First-principles data

compound, space group, system, method, remark, result, experiment
L12 Fe3Pd(111), -, 6.5 Å film, GGA-PBE, -, specific surface energy 1.84 J m-2, -
ZrTiO4, Pmn21, -, HSE, -, computed lowest direct band-gap energy E_dir 5.061 eV, "ZrTiO4 (alloy, Pbcn): band gap 3.65 eV (diffuse reflectance at room temperature)"
HfO4V, "Cmmm, No. 65", -, GGA-PBE, -, maximum local spin moment 1.006 μ_B, -
ordered Sc0.5Al0.5N(110), "P4/mmm, No. 123", 8.7 Å film, GGA-PBEsol, doubtful: it includes the strain energy of another functional's geometry, specific surface energy 1.18 J m-2, -
Ge3Si7, Cm, "Sn substituting for Ge (site 1 of 3), 1 in 9", GGA-PBE, doubtful: it includes the strain energy of another functional's geometry, substitution energy E_sub 0.49 eV, -
alpha-lanthanum dicarbide(110), -, 11.0 Å film, GGA-PBEsol, -, specific surface energy 0.65 J m-2, -
CdMg2Te5Zn2(010), "Imm2, No. 44", 4.4 Å film, GGA-PBEsol, -, CBM depth below vacuum 3.43 eV, -
Ge6NbTa2(001), "C222, No. 21", 13.5 Å film, GGA-PBEsol, -, specific surface energy 2.05 J m-2, -
ordered Sn0.5Si0.5O2(100), "P-421m, No. 113", 6.8 Å film, MACE-MPA-0 (machine-learned potential), -, specific surface energy 0.83 J m-2, -
HfSeS, -, sheet, HSEsol, -, CBM depth below vacuum 4.90 eV, -
As2MgSn(11-20), "R3m, No. 160", 4.3 Å film, revPBE, -, computed electronic band gap 1.36 eV, -
diamond-cubic germanium(111), -, "13.3 Å film, hydrogen-capped", DFT-LDA, -, ionization potential (IP) 3.94 eV, -
BAs (boron arsenide), "P63/mmc, No. 194", "nanosheet, 2 layers", r²SCAN, "doubtful: the k-points may have missed a band edge, or a crossing of bands", computed electronic band gap 0.54 eV, "bulk BAs (zincblende, F-43m): band gap 1.82 eV"
CaCo4Si4Zr, "C2/m, No. 12", "neutral missing Co atom (VCo) (site 1 of 2), 30-atom cell, from the pure elements", PET-OMat-S (machine-learned potential), -, formation energy E_f 1.82 eV, -
ceria (CeO2), Fm-3m, -, GGA-PBE, -, static k value 31.3, static permittivity 26 (bulk)
InGaSSe, R3m, -, optB86b-vdW, -, computed electronic band gap 0.52 eV, -